Simulation summary

A neutral Nb monovacancy (site 2 of 2) in MgNb2O8Zr (P2, no. 3) (48-atom cell, from the pure elements) was studied in GGA-PBEsol, where its defect formation energy equals 17.8 eV.
In experiments on Mg2Ga (P-62c), the density is 3.25 g/cm³ (single crystal, X-ray density). Mg2Ga (P63/mmc) was studied in r²SCAN, where its lattice constant a equals 3.133 Å, its lattice constant c equals 14.30 Å, its density equals 3.231 g/cm³, its mean distance to the nearest neighbour equals 2.908 Å and its shortest distance between two atoms equals 2.908 Å.
Within HSE, a (11-20)-oriented film of PtTeY2 (about 12 Å thick (on the ordered crystal's own axes), with Ni for the outermost Pt) (remark: doubtful: the average over energy may be far from the value at the Fermi level itself, and can even change the other way) is found to have a density of states within about 0.2 eV of the Fermi level of 0.282 states/eV per atom.
the LiSe2TlZn(010) surface (C2/m, no. 12) (8.3 Å film) was studied in r²SCAN, where its computed smallest direct gap equals 2.394 eV.
The (111) surface of L12 ZrPt3 (Pm-3m) (4.6 Å film) was studied in TASK, where its density of states within about 0.2 eV of the Fermi level equals 0.809 states/eV per atom.
Experimentally, undoped GeO2 (rutile, P42/mnm) has a band gap of 4.68 eV (10 K, optical absorption). Within DD-RSH-CAM, Ta substituting for Ge in rutile GeO2 (P42/mnm) (1 in 8) is found to have a computed widest gap near the Fermi level of 3.443 eV and a net spin moment of the cell of 1 μB.
In the lab, undoped MgTe (F-43m) shows a band gap of 3.5 eV (quoted in the Experimental column of Table 1). A Ga-on-Mg substitution in MgTe (F-43m, no. 216) (1 in 16) was studied in HSE, where its computed widest gap near the Fermi level equals 1.779 eV, its computed gap between filled and empty levels equals 0.526 eV, its net spin moment of the cell equals 1 μB and its largest spin moment on one atom equals 0.235 μB.
Within AM05, Ti2NbWCu2 (P4mm) is found to have a density of states within about 0.4 eV of the Fermi level of 0.744 states/eV per atom and an energy of mixing from TiWCu and TiNbCu in the P4/nmm structure of 5.132 meV/atom.
Within MVS, the Pd3V(0001) surface (P63/mmc, no. 194) (8.8 Å film) is found to have a work function of 4.7 eV.
ordered CuNiZn2Si0.5Ge0.5 (P2/m, no. 10) was studied in r²SCAN, where its density equals 7.424 g/cm³, its mean distance to the nearest neighbour equals 2.409 Å, its lattice constant a equals 5.049 Å, its lattice constant b equals 3.926 Å, its lattice constant c equals 6.846 Å and its β of the conventional cell equals 90.46 °.
The neutral Kr interstitial in IrO6RuSr (P312, no. 149) (27-atom cell) was studied in r2SCAN+D3(BJ) (remark: doubtful), where its net spin moment of the cell equals 3 μB and its largest spin moment on one atom equals 1.399 μB.
Within WC, BaLaZrTiN5 (I4/mmm) (remark: doubtful: it includes the strain energy of another functional's geometry) is found to have an energy of formation of -1.5 eV per atom.